[DFT (PBEsol)] Fe6VTi5 (Immm): volume = 12.2 Å³/atom
[DFT (PBEsol)] InBa2Te4 (P21/m), +2% isotropic strain within the (001) plane: volume = 37.4 Å³/atom
[rev-vdW-DF2] Mo2VO8 (P-3m1): volume = 14.9 Å³/atom
[r2SCAN+rVV10+SOC] SrHfO3 (strontium hafnate) (P63mc), under an applied pressure of 15 GPa: volume = 13.4 Å³/atom
[DFT-LDA] Ni2Mo2Ge3Si (Pm): volume = 14.3 Å³/atom
[WC] ZnMgC2N4 (R-3m): volume = 10.8 Å³/atom
[HSE06 hybrid DFT] Ca3PSb (Pmmn): volume = 29.0 Å³/atom
[HSE06 hybrid DFT] CdPb4Te5 (Immm): volume = 33.3 Å³/atom
[PET-OMat-S (machine-learned potential)] Mn2CaSb2 (P-3m1), +2% isotropic strain within the (0001) plane (remark: not the ground state; doubtful: it relaxed to a cell whose proportions differ from the given one's by over 8%): volume = 27.3 Å³/atom
[r2SCAN+rVV10] MoNb3N2 (P3m1): volume = 13.3 Å³/atom
[r2SCAN meta-GGA] Sn2AlGaBa3 (Imm2): volume = 35.5 Å³/atom
[MACE-MPA-0+D3(BJ) (machine-learned potential)] SrCa2Sc4O9 (R32): volume = 13.2 Å³/atom
[WC] PtCo2 (P-3m1): volume = 12.4 Å³/atom
[r2SCAN meta-GGA] Co5V4Sb5 (I-4): volume = 16.7 Å³/atom
[r2SCAN+D3(BJ)] CIN (Pmmn): volume = 26.5 Å³/atom
[PET-MAD-S 1.6 (machine-learned potential)] Cs2SiF6 (Fm-3m): volume = 19.5 Å³/atom; vs experimental value: volume 19.52 Å³/atom (diffraction)
[PET-OMAD-S+D3(BJ) (machine-learned potential)] C4H6Cl10Si4 (P-1): volume = 17.7 Å³/atom; vs experimental value: volume 18.94 Å³/atom (293 K, diffraction)
[SevenNet-0 (machine-learned potential)] SiSn (Pnnm): volume = 27.7 Å³/atom
[DFT (PBEsol)] PtFe8Cu (Cmmm): volume = 11.6 Å³/atom
[MACE-MPA-0 (machine-learned potential)] MnCo4Fe5 (P4/mmm): volume = 11.6 Å³/atom
[DFT (PBEsol)] SrAg2SnS3Se (P21): volume = 23.8 Å³/atom
[MACE-MPA-0 (machine-learned potential)] Pt3Mn4 (R3) (remark: not the ground state): volume = 14.6 Å³/atom
[SevenNet-l3i5 (machine-learned potential)] Ce2NOCl (P3m1): volume = 19.6 Å³/atom
[SevenNet-0 (machine-learned potential)] ZnHg3S2Te2 (P3m1): volume = 30.1 Å³/atom
[r2SCAN meta-GGA] Ru2NbTa3 (Pm): volume = 16.5 Å³/atom
[WC] Al3Fe2Mn (P4/mmm): volume = 12.0 Å³/atom
[EAM (force field)] Al5Ag3 (Cm), -1% isotropic strain within the (001) plane: volume = 16.5 Å³/atom
[DFT (PBEsol)] ZnBe2Mg2Te5 (R3m), under an applied pressure of 2 GPa: volume = 21.6 Å³/atom
[r2SCAN meta-GGA] CuAlSe2 (copper aluminum diselenide) (Pmm2): volume = 21.6 Å³/atom; vs experimental value: CuAlSe2 (I-42d): volume 21.54 Å³/atom (diffraction)
[HSEsol] Ni2PdFe2Mn (P4mm) (remark: doubtful: it relaxed to a cell whose proportions differ from the given one's by over 8%): volume = 12.7 Å³/atom
[r2SCAN+D3(BJ)] Pt5SSe4Te5 (P3m1), +0.5% isotropic strain within the (0001) plane: volume = 22.2 Å³/atom
[r2SCAN meta-GGA] L12 LaSn3 (Pm-3m): volume = 27.6 Å³/atom; vs experimental value: volume 27.34 Å³/atom (diffraction)